Computed values

GW (G0W0 from PBE) run on orthorhombic Li₂AgCl₃ (Immm) finished: calculated minimum direct band gap = 5.612 eV
HSE06@PBE run on rock-salt barium sulfide finished: calculated minimum direct band gap = 3.279 eV; vs expt.: smallest direct gap 3.94 eV (NaCl type, single crystal, 2 K, direct gap at X point)
PBE run on trigonal InGaAlP₃ (P3m1), under biaxial strain of -2% in the (0001) plane finished: calculated minimum direct band gap = 1.292 eV
HSE06 run on GeO2 (I41/amd) finished: calculated minimum direct band gap = 4.398 eV; vs expt.: GeO2 (rutile, P42/mnm): band gap 4.68 eV (10 K, optical absorption)
HSE06 run on Sb2S3, sheet, +2% biaxial strain in its plane finished: calculated minimum direct band gap = 2.013 eV
GLLB-SC run on GaAl2N3 (P3m1), +3% biaxial strain in the (0001) plane, other dimensions held finished: calculated minimum direct band gap = 4.067 eV; vs expt.: GaAl2N3 (alloy, P63mc): band gap 4.87 eV (film, optical transmittance and reflectance)
PBE0 run on 2H-copper aluminum oxide, under biaxial strain of +2.4% in the (0001) plane finished: calculated minimum direct band gap = 4.841 eV
LDA run on rhombohedral Sb₂STe₂ (R3m), at 3 GPa finished: calculated minimum direct band gap = 0.246 eV
MS2 run on tetragonal MgHgSe₂ (P4̄m2) finished: calculated minimum direct band gap = 0.938 eV
r2SCAN run on rock-salt lead telluride (Fm3̄m) finished: calculated minimum direct band gap = 1.037 eV; vs expt.: smallest direct gap 0.32 eV (rocksalt, 300 K)
WC run on KLaTi2O6 (P4/mmm), +1.2% biaxial strain in the (001) plane finished: calculated minimum direct band gap = 2.011 eV
r2SCAN run on cubic titanium dioxide (Fd3̄m), under biaxial strain of +3% in the (001) plane finished: calculated minimum direct band gap = 3.647 eV; vs expt.: unstrained TiO2 (anatase, I41/amd): smallest direct gap 3.98 eV (experiment quoted from earlier work)
revTPSS run on tetragonal BaAl₂ZrO₆ (I4̄2m) finished: calculated minimum direct band gap = 2.984 eV
PBE0@PBE run on Mg2SiGeO6 (R3), +0.5% biaxial strain in the (0001) plane finished: calculated minimum direct band gap = 7.561 eV
PBE0 run on tetragonal Sc₅AlN₆ (P4/mmm) (remark: doubtful: the step to a band edge, which was taken from another method's bands, may not hold here) finished: calculated minimum direct band gap = 1.697 eV
vdW-DF-cx run on cubic lead titanate finished: calculated minimum direct band gap = 1.661 eV